According to rev-vdW-DF2, a sheet of NpO2F2 (remark: doubtful) has a calculated band gap of 0.0 eV.
At the optB88-vdW level, Sc4AuCuAgCd (R3m) (1 + 1 superlattice) shows a density of states within about 0.4 eV of the Fermi level of 0.942 states/eV per atom.
According to DFT-r2SCAN, Ge1 Pt1 Si1 (P4/nmm) ((1,1) superlattice) has a density of states within about 0.4 eV of the Fermi level of 0.321 states/eV per atom.
According to PBEsol+D3(BJ), Ag2 Ba2 Bi1 Sb1 (P-3m1) ((2,2) superlattice) has a calculated band gap of 0.0 eV.
At the DFT-PBEsol level, Li2 Rb1 Se1 Te1 Tl1 (Pmm2) ((3,3) superlattice) shows an energy of formation of -0.9 eV/atom.
According to HLE17, Ge1 Hf1 O8 Zr2 (I-4) ((1,1) superlattice) has a median energy of the optical transitions of 8.508 eV.
According to DFT-PBEsol, LaAgCdP2 (P3m1) has an energy of formation of -0.7 eV/atom.
In the lab, ScN (Fm-3m) shows a = 4.5 Å (rock salt) and a density of 4.21 g/cm³ (cubic, theoretical (fully dense) density). At the DFT-r2SCAN level, cubic scandium(III) nitride shows a lattice constant a of 4.510 Å, a density of 4.269 g/cm³, a mean distance to the nearest neighbour of 2.255 Å and a mean distance from Sc to its 6 nearest neighbours of 2.255 Å.
At the DFT-r2SCAN level, Cu3 Hf2 (P4/nmm) shows a density of states within about 0.4 eV of the Fermi level of 0.414 states/eV per atom.
According to Stillinger-Weber (force field), ordered Cd$_{0.5}$Hg$_{0.5}$Se$_{0.25}$Te$_{0.75}$ (P3m1) ((2,2) superlattice) has a volume of 32 Å³/atom.
According to EAM (force field), Co3 Mo1 Ni4 (I4/mmm) has a shear modulus (Hill average) of 49.66 GPa, a Young's modulus (Hill average) of 135.2 GPa, an elastic constant C11 of 178.9 GPa, an elastic constant C12 of 158.6 GPa, an elastic constant C13 of 150.3 GPa and an elastic constant C33 of 182.2 GPa.
At the PBEsol+DMFT level, Ru1 Ta1 (P4/nmm) shows a calculated band gap of 0.0 eV.
At the r2SCAN+D3(BJ) level, ordered Ta$_{0.5}$Nb$_{0.5}$SeS (Cm) ((1,1) superlattice) shows a density of states within about 0.4 eV of the Fermi level of 0.488 states/eV per atom.
At the PBEsol+DMFT level, Mn3 Rh1 Ti4 (P4/mmm) shows a largest lasting moment of a d shell in the paramagnet of 0.591 μB, a largest instantaneous moment of a d shell of 2.008 μB and a mass enhancement of the quasiparticles of 1.385.
Experiment gives HgSe (F-43m) a = 6.08 Å and a density of 8.3 g/cm³ (tiemannite). At the DFT-PBEsol level, zinc blende mercury(II) selenide shows a lattice constant a of 6.146 Å, a density of 7.999 g/cm³, a mean distance to the nearest neighbour of 2.661 Å and a mean distance from Se to its 4 nearest neighbours of 2.661 Å.
At the DFT-r2SCAN level, ordered Li$_{0.5}$Na$_{0.5}$TaSe$_3$ (Amm2) shows a mean electron mass of 0.79 m_e.